Sr2Rh3Ga [R-3m] by DFT-r2SCAN -> V/N 19.1 A^3/atom
MgMnTe₂ (magnesium manganese telluride) [#115] by DFT-r2SCAN -> V/N 32.6 A^3/atom
MgHg2ZnTe4 [I-4] by DFT-HSE06 -> calculated band gap 1.33 eV
Na5BiO5 [C2/m] by DFT-r2SCAN -> heat of formation -1.51 eV per atom
Ba3Nb2S7 [I4/mmm] by DFT-r2SCAN -> compression modulus 74 GPa
ScSnH [P-6m2] by DFT-r2SCAN -> theoretical density 5.60 g/cc, E_compound − E_competing phases -4 meV atom⁻¹, atomisation energy per atom 3.82 eV per atom, density of states at the Fermi level 0.22 per eV per atom
Rh₂TiSn intermetallic [#139] by DFT-r2SCAN -> V/N 15.5 A^3/atom
Ba₂VO₄ (barium vanadium oxide) [#139] by DFT-r2SCAN -> heat of formation -2.97 eV per atom
HfTi₂N (hafnium titanium nitride) [#65] by the Boltzmann equation for a metal (on r2SCAN's electron-phonon coupling, with PBEsol's spin-orbit correction) -> electronic mean free path ℓ at T = 300 K from r²SCAN, with any spin–orbit coupling correction included 8.8 nm, phonon-limited electrical resistivity at 300 K (r2SCAN, including any spin-orbit correction) 21.97 uOhm cm, r2SCAN resistivity of a square wire of width 8 nm at 300 K, including any spin-orbit correction 35.1 uOhm cm, electron Drude lifetime τ_D at T = 300 K from r2SCAN, with spin–orbit correction if any 17.7 fs, ratio of the resistivity along the least conductive direction to that along the most conductive 1.70, ρ_ph(300 K) along the most conductive axis 18.42 uOhm cm
CdZn₃Te₄ (cadmium zinc telluride) [#215] by r2SCAN+rVV10 -> shear modulus G 21 GPa, modulus of elasticity in tension 55 GPa
Th₂PbC (thorium lead carbide) [#194] by Meep, on r2SCAN -> contrast of the reticle's dense line/space pattern 94.2 %, reticle-induced offset in best focus between two pitches 9.3 nm
sphalerite-type cadmium selenide by AMSET without the carriers' screening of phonons (r2SCAN's bands fitted to HSE06's, with spin-orbit coupling) -> μ_n at 900 K from AMSET 102 cm² V⁻¹ s⁻¹, AMSET power factor at 900 K and optimal electron doping 4.6 μW/(cm K²), Seebeck coefficient calculated with AMSET at 900 K and an electron concentration of 10¹⁹ cm⁻³ -182 uV/K, maximum n-type thermoelectric figure of merit at 900 K for an assumed κ_L 0.32, AMSET electron mobility along the second-best axis at 900 K 102 cm² V⁻¹ s⁻¹, inverse electron lifetime due to polar phonons in the impurity-free crystal at 900 K 117.8 per ps
BiTa₃O₉ (bismuth tantalum oxide) [#62], gap: G0W0 by G₀W₀@r2SCAN -> calculated E_g^dir (G0W0, no excitonic effects) 4.44 eV
double perovskite Ba2NiMoO6 [Fm-3m], temperature: 300, grain: 50, mass of: Ba, mass: 87.6 by Boltzmann equation in r2SCAN+U, with Ba's mass set to 87.6 -> mean relative phonon linewidth at 300 K (BTE, r2SCAN+U, one element's mass changed) 1.36 %, off-diagonal fraction of the phonon thermal conductivity at 300 K in an r2SCAN+U BTE calculation with the mass of one atomic species changed 3.61 %, 4ph share of the total scattering rate of heat-carrying phonons at 300 K (r2SCAN+U phonon BTE, mass substitution on one element) 8.4 %, phonon MFP at 50% κ_L accumulation at 300 K from the r2SCAN+U BTE with the atomic mass of one element modified 28.7 nm
cobalt sulfate [#63] by r2SCAN+U -> compression modulus 82 GPa
Na₃Hg₄Tl₂ intermetallic [#66] by DFT-r2SCAN -> bulk resistivity at room temperature 29.6 uOhm cm
Ca₅Au₂N₄ (calcium gold nitride) [#130] by DFT-HSE06 -> calculated minimum direct band gap 1.16 eV
V₂WCr intermetallic [#71] by DFT-PBEsol -> compression modulus 249 GPa
tetragonal strontium carbide, gap: HSE06, wavelength: 225, period: 100, width: 30, height: 150 by r2SCAN with the gap of HSE06, with independent particles -> index of refraction of the film at 225 nm 2.20, imaginary refractive index k of the film at 225 nm 0.34
MgNi₄O₈ (magnesium nickel oxide) [#44] by r2SCAN+U -> maximum local magnetic moment 0.99 Bohr magnetons, magnetisation μ_0M 0.18 T, E(lowest non-FM order) − E(FM) 4 meV per magnetic atom
Ba₃Si₂As₄ [#15] by DFT-r2SCAN -> κ_ph,a (300 K, r2SCAN BTE) 1.19 W m-1 K-1, b-axis lattice thermal conductivity at 300 K from the Boltzmann transport equation with r2SCAN 0.97 W m-1 K-1, c-axis lattice thermal conductivity at 300 K from the Boltzmann transport equation with r2SCAN 1.08 W m-1 K-1, phonon mean free path at which the normalized cumulative κ_L reaches 0.5 (BTE with r2SCAN, T = 300 K) 19.8 nm, r2SCAN-BTE orientationally averaged lattice thermal conductivity at 300 K in the isotopically pure limit 1.15 W m-1 K-1, four-phonon contribution to the total scattering rate of heat-carrying phonons at 300 K (BTE, r2SCAN) 13.0 %
Sr₂PtGa intermetallic [#160] by DFT-r2SCAN -> V/N 34.0 A^3/atom
BaCr2O6 [Cmcm] by r2SCAN+U -> heat of formation -2.28 eV per atom
Na₃GaS₃ (sodium gallium sulfide) [#14] by DD-r2SCANH with spin-orbit coupling -> bandgap difference (lowest direct − fundamental, DD-r2SCANH) 0.04 eV
LiCd₂InTe₄ (lithium cadmium indium telluride) [#121] by r2SCAN+rVV10 -> κ_ph,a (300 K, r2SCAN BTE) 3.45 W m-1 K-1, b-axis lattice thermal conductivity at 300 K from the Boltzmann transport equation with r2SCAN 3.45 W m-1 K-1, c-axis lattice thermal conductivity at 300 K from the Boltzmann transport equation with r2SCAN 3.66 W m-1 K-1, phonon mean free path at which the normalized cumulative κ_L reaches 0.5 (BTE with r2SCAN, T = 300 K) 126.5 nm, r2SCAN-BTE orientationally averaged lattice thermal conductivity at 300 K in the isotopically pure limit 3.56 W m-1 K-1, four-phonon contribution to the total scattering rate of heat-carrying phonons at 300 K (BTE, r2SCAN) 27.0 %
HgGaSbTe [R3m] by HSE06+D3 -> heat of formation -0.18 eV per atom
SmAgO₂ (samarium silver oxide) [#166] by DFT-r2SCAN -> heat of formation -2.38 eV per atom
D022 VPt3 [I4/mmm] by DFT-r2SCAN -> maximum local magnetic moment 1.37 Bohr magnetons, magnetisation μ_0M 0.00 T, abs((N_↑ − N_↓)/(N_↑ + N_↓)) at E_F 0.00 %, E(lowest non-FM order) − E(FM) -21 meV per magnetic atom [experimental value: saturation moment per atom 0.025 μB (4.2 K, high-field magnetization to 150 kOe); VPt3 (phase not stated): ordered moment 1 μB (for V, 1.7 K, atomically ordered)]
Mg2GaAsN4 [Pmn21] by DFT-r2SCAN -> heat of formation -0.64 eV per atom
ZrNb₃Al₂C₂ (zirconium niobium aluminum carbide) [#156] by DFT-r2SCAN -> r2SCAN resistivity of a square wire of width 8 nm at 300 K, including any spin-orbit correction 34.2 uOhm cm, electron Drude lifetime τ_D at T = 300 K from r2SCAN, with spin–orbit correction if any 12.3 fs, phonon-limited resistivity at 77 K from the Ziman formula (r2SCAN, including any spin-orbit correction) 2.84 uOhm cm, Drude plasma energy at the r2SCAN level, with any correction for the spin-orbit interaction 3.63 eV, temperature coefficient of the phonon-limited resistivity at 300 K (r2SCAN, with any spin-orbit correction) 0.417 % per K, resistivity anisotropy ρ_max/ρ_min (r2SCAN, with any spin-orbit correction) 3.66
Sm(OH)3 [P63/m] by the Bethe-Salpeter equation (on r2SCAN's bands, from G0W0's gap) (remark: 4f levels left out) -> calculated lowest dipole-allowed excitonic transition energy (using the G_0W_0 gap) 6.02 eV
Mn₂Ag₃Sr₄O₄S₄ [#72] by DFT-r2SCAN -> shear modulus G 46 GPa, modulus of elasticity in tension 116 GPa